Computed values

crystal; space group; case; theory; remark; result; measured
tetragonal cesium sodium gold oxide (Cs2NaAuO); P4/mmm; -; SevenNet-l3i5+D3(BJ) (machine-learned potential); without LO-TO splitting; highest optical phonon frequency at Γ 422 1/cm; -
ZnO; F-43m; -; DFT (PBEsol); -; "Tr(κL)/3 at room temperature 52.65 W/mK; mean κ_lat of the monoisotopic crystal at room temperature 59.14 W/mK"; ZnO (wurtzite, P63mc): thermal conductivity = 0.54 W/(cm K), or 54 W/(m K) (300 K)
tetragonal Mg4GeSe5; I4/m; +0.5% biaxial strain in the (001) plane; DFT (r2SCAN); -; strain perpendicular to the (001) plane -0.244 %; -
monoclinic SnAg2BaS2Se2; C2; +2% biaxial strain in the (001) plane; DFT (r2SCAN); without LO-TO splitting; highest optical phonon frequency at Γ 338 1/cm; -
dolomite CaMgC2O6; R-3; +0.5% uniaxial strain along [0001]; DFT (r2SCAN); -; volume per atom 10.7 Å³ per atom; unstrained CaMgC2O6 (R-3): volume = 10.71 Å³/atom (diffraction)
tetragonal ordered In0.5Al0.5P; I-42d; -; rVV10; -; volume per atom 23.6 Å³ per atom; -
monoclinic ordered ZrSi0.75Ge0.25; Pm; -; DFT (PBEsol); -; volume per atom 17.5 Å³ per atom; -
tetragonal intermetallic ScTa2Al4; I4/mmm; -; DFT (PBEsol); -; enthalpy of formation -0.34 eV atom⁻¹; -